r²SCAN-L gives Mo₄B₂SnGe in P-6m2 a mean atomic volume of 14.4 Å³/atom.

HSE06 gives ZnPb₂Se₃ in P-3m1 a mean atomic volume of 25.6 Å³/atom.

PBEsol predicts that Ga2PSb in R3m has a mean atomic volume of 24.2 Å³/atom.

r²SCAN gives Cu₂HfP₂ in P-3m1 (8 GPa) a mean atomic volume of 14.4 Å³/atom.

LDA predicts that Rb₃K₃OTe₂ in Fmm2 has a mean atomic volume of 32.3 Å³/atom.

HSE06 predicts that HfIr in P4/mmm has a mean atomic volume of 17.3 Å³/atom.

HSE06 gives W4Mo in Fmmm (+0.8% uniaxial strain along [010]) a mean atomic volume of 15.8 Å³/atom.

PBEsol gives ordered GaAs₀.₇₅P₀.₂₅ in Amm2 a mean atomic volume of 23.2 Å³/atom.

HSE06 predicts that NbCrN in P4/nmm (-1% uniaxial strain along [001]) has a mean atomic volume of 10.8 Å³/atom. In experiments on unstrained NbCrN (P4/nmm), the volume is 11.36 Å³/atom (diffraction).

PBEsol gives In2Al5P3Bi4 in R3m a mean atomic volume of 28.1 Å³/atom.

rVV10 predicts that GaSCl in P2₁/m has a mean atomic volume of 24.2 Å³/atom.

r²SCAN predicts that PbSe₂ in I4/mcm (uniaxial strain ∥ [100]: -0.75%) has a mean atomic volume of 27.3 Å³/atom.

HSE06 gives Na₂CdHfSe₂Te₂ in Fmm2 a mean atomic volume of 34.7 Å³/atom.

r²SCAN predicts that HfPt₅Al in P4/mmm has a mean atomic volume of 16.1 Å³/atom.

r²SCAN+D3(BJ) gives LaSbO₄ in I4₁/a a mean atomic volume of 14.2 Å³/atom.

r²SCAN predicts that BaAuIn in P-6m2 has a mean atomic volume of 31.2 Å³/atom.

MACE-MPA-0 (machine-learned potential) predicts that TiAuIn2 in P4/mmm has a mean atomic volume of 19.5 Å³/atom.

PBEsol gives Na₂CdGeTe₂Se₂ in C2 a mean atomic volume of 27.6 Å³/atom.

MACE-MPA-0 (machine-learned potential) predicts that ZrGe₂ in Cmcm has a mean atomic volume of 18.2 Å³/atom. As measured, it has a volume of 17.78 Å³/atom (diffraction).

r²SCAN predicts that V₃GaN in Cmcm has a mean atomic volume of 11.8 Å³/atom.

SCAN gives CsCl-type RhIn (+0.8% biaxial strain parallel to (110)) a mean atomic volume of 16.4 Å³/atom. When unstrained RhIn (Pm-3m) is measured, the volume is 16.32 Å³/atom (diffraction).

PBEsol+D3(BJ) predicts that CsMg₄P₂As in P4/mmm has a mean atomic volume of 23.9 Å³/atom.

BEEF-vdW predicts that Hf2SnS4TeSe in Cm has a mean atomic volume of 27.4 Å³/atom.

CAM-B3LYP+SOC predicts that Ag₂HgSnSTe₃ in Cm (2 GPa) has a mean atomic volume of 30.6 Å³/atom.